Simulation summary

| formula | space group | system | method | remark | highest optical phonon frequency at Γ [1/cm] | observed |
|---|---|---|---|---|---|---|
| scheelite lanthanum niobate | - | - | r²SCAN | without LO-TO splitting | 807 | LaNbO4 (monoclinic fergusonite, C2/c): highest zone-centre phonon 803.4 cm⁻¹ (powder, 300 K, Raman spectroscopy) |
| Sr2CaO3 | P-3m1 | under biaxial strain of +1% in the (0001) plane, other dimensions fixed | PET-OMat-S (machine-learned potential) | without LO-TO splitting | 439 | - |
| magnesium selenate | Cmcm | - | r²SCAN | without LO-TO splitting | 962 | - |
| calcium fluorosilicate | Fm-3m | - | r²SCAN | without LO-TO splitting | 717 | - |
| Ge2BiGaTe5 | Cm | - | MACE-MPA-0 (machine-learned potential) | without LO-TO splitting | 169 | - |
| YNb2Ge2 | I4/mmm | on the lattice of YV2Ge2 | r²SCAN | without LO-TO splitting | 351 | - |
| Au4AgSn3 | Pmm2 | - | PBEsol | without LO-TO splitting | 176 | - |
| Ti4RhAu3 | I4/mmm | - | HSE06 | without LO-TO splitting | 284 | - |
| Os4Al3Si | P4/mmm | fixed Fe4Al3Si cell | PBEsol | without LO-TO splitting | 500 | - |
| ZnCd2S2Se | Imm2 | - | r²SCAN | without LO-TO splitting | 297 | - |
| ZnCdO2 | P4/mmm | +1.2% uniaxial deformation along [001] | PBEsol+U | without LO-TO splitting | 488 | - |
| HPbSeCl | C2/m | biaxial ε∥ = -1.5%, (001) plane | rVV10 | without LO-TO splitting | 2262 | - |
| aluminum niobate | I41md | - | AM05 | without LO-TO splitting | 852 | - |
| WC-type molybdenum phosphide | - | [11-20]–[1-100] shear strain: +1.5% | r²SCAN | without LO-TO splitting | 410 | unstrained MoP (P-6m2): highest zone-centre phonon 409 cm⁻¹ (single crystal, Raman at room temperature) |
| InGaN2 | P3m1 | -1% uniaxial deformation along [0001] | r²SCAN | without LO-TO splitting | 668 | - |
| LaGe2 | I41/amd | on the lattice of LaSi2 | MACE-MPA-0 (machine-learned potential) | without LO-TO splitting | 271 | - |
| Rb2PdSSe | Imm2 | - | r²SCAN | without LO-TO splitting | 305 | - |
| SiC | Imm2 | - | r²SCAN | without LO-TO splitting | 885 | SiC (3-layer polytype, F-43m): highest zone-centre phonon 795 cm⁻¹ (Raman) |
| WMoO6 | R3m | at 8 GPa | revPBE0 | without LO-TO splitting | 1134 | - |
| Ge2As2Te5 | P-3m1 | uniaxially strained by -2.25% along [11-20], zero transverse strain | rVV10 | without LO-TO splitting | 181 | - |
| Pb5Se4Te | R-3m | biaxial ε∥ = -1%, (0001) plane | HSE06 | without LO-TO splitting | 151 | - |
| MgZr3N | Pmmm | at a pressure of 4 GPa | MACE-MPA-0 (machine-learned potential) | without LO-TO splitting | 476 | - |
| Ti3AlCN MAX phase | P-3m1 | - | PBEsol | without LO-TO splitting | 683 | - |
| LiTaIrAl | F-43m | - | PBEsol | without LO-TO splitting | 457 | - |